compound & space group & case & measured & theory & remark & result \\
\hline
Sr2AgAuNi2Si4 & C222 & - & - & r²SCAN+rVV10 & - & volume 18.0 Å3/atom \\
Hg8SeTe7 & P-4m2 & - & - & PBEsol & - & volume 33.8 Å3/atom \\
Mg2ZnO3 & Immm & +2.4% shear strain between [010] and [100] & - & GLLB-SC & - & calculated band gap 5.25 eV \\
CoSb3 & Im-3 & - & volume 23.69 Å³/atom (diffraction) & AM05 & - & volume 22.6 Å3/atom \\
Y2AuGe & Amm2 & on the lattice of Y2PdGe & - & r2SCAN & without LO-TO splitting & maximum zone-center phonon frequency (no LO-TO splitting) 201 cm⁻¹ \\
TiB & Pnma & - & a = 6.12, b = 3.06, c = 4.56 Å (diffraction, on the paper's own axes), density 4.5 g/cm³ & r2SCAN & - & cell parameter a 6.112 Å; b-axis lattice constant 3.050 Å; c 4.561 Å; mass density 4.585 g/cm3; average distance from each atom to its closest neighbor 2.082 Å \\
CsKPdBr4 & I-4m2 & - & - & PBEsol & - & bulk elastic modulus 10 GPa \\
Ta2Al & Fmmm & - & - & r²SCAN+SOC & - & average DOS within approximately ±0.2 eV of the Fermi level 0.640 states/eV per atom; ⟨v_F⟩ 4.428 10⁵ m/s \\